First-principles data

In2Pd2RhSnY3 (Amm2, no. 38)
functional: HSE12s
theoretical bandgap energy: 0.00 eV

Au2HfPd (Pmmn, no. 59)
functional: PET-OMat-S (machine-learned potential)
remark: without LO-TO splitting
highest-frequency Γ mode without LO–TO splitting: 156 cm-1

B6NbSc2 (P6/mmm, no. 191), carbon substituting for boron (C_B), C doping level: 16.7%
functional: r²SCAN
unit-cell edge length a: 5.276 angstrom
c: 3.493 angstrom
mean distance between the dopant and its 3 nearest neighbours: 1.706 angstrom
ΔV/V (per-atom volumes): -2.987 %

NiAuIn4 (P4/mmm), neutral In-on-Au antisite, 24-atom cell, from the pure elements
functional: PET-OMAD-S (machine-learned potential)
E_f: 1.13 eV

Sr3LaPt8 (Cm), neutral La-on-Sr antisite (next to 1 La, 12 Pt and 3 Sr), 36-atom cell, from the pure elements
functional: r2SCAN+D3(BJ)+SOC
remark: doubtful: it includes the strain energy of another functional's geometry
E_f: -0.68 eV

Cs2HOCl (P21/m)
functional: MACE-MPA-0 (machine-learned potential)
bulk modulus B: 13 GPa

Al2H2Sr, (11-20)-oriented film, approximately 14 Å thick, with Cl on the outermost H sites
functional: v2-sregTM
DOS within ~0.2 eV of EF: 0.194 states/eV per atom

6R-Se2Ta, iodine substituting for selenium (I_Se) (site 3 of 4), site fraction 1/16
functional: HISS
DOS within ~0.4 eV of EF: 0.346 states/eV per atom

CCr2La2Si2 (I4/mmm, no. 139), antimony substituting for silicon (Sb_Si), Sb doping level: 10%
functional: r²SCAN
unit-cell edge length a: 4.040 angstrom
c: 16.30 angstrom
mean distance between the dopant and its 4 nearest neighbours: 2.751 angstrom
ΔV/V (per-atom volumes): 0.717 %

O3S (P2_1/c, no. 14), boron substituting for sulfur (B_S), site fraction 1/8
functional: LDA+U
net spin magnetisation per cell: 3 μ_B
largest local magnetic moment (spin contribution): 1.227 μ_B

HgZnSeTe (P3m1)
functional: SevenNet-0 (machine-learned potential)
bulk modulus B: 41 GPa

HfN (P63/mmc), (10-10) surface, 10.8 Å film
functional: rev-vdW-DF2
remark: doubtful: it includes the strain energy of another functional's geometry
γ_surf: 2.53 J/m²

Ge3O4(010) slab (Pbam, no. 55), 8.4-Å-thick slab
functional: r²SCAN
γ_surf: 0.41 J/m²

PdSr2Zn (R3m, no. 160), neutral zinc interstitial (Zn_i), 28-site supercell
functional: HSE06
DOS within ~0.4 eV of EF: 0.538 states/eV per atom

BBr2KO3Zn2 (R32, no. 155), sulfur substituting for oxygen (S_O), site fraction 1/12
functional: DD-RSH-CAM
theoretical largest gap near EF: 7.053 eV
theoretical energy separation between the highest filled and lowest empty states: 7.053 eV
observed: undoped BBr2KO3Zn2 (R32): optical gap 5.93 eV (UV absorption)

ordered Mg0.5Zn0.5O(100) slab (Pmma, no. 51), 14.8-Å-thick slab
functional: PBEsol
γ_surf: 0.88 J/m²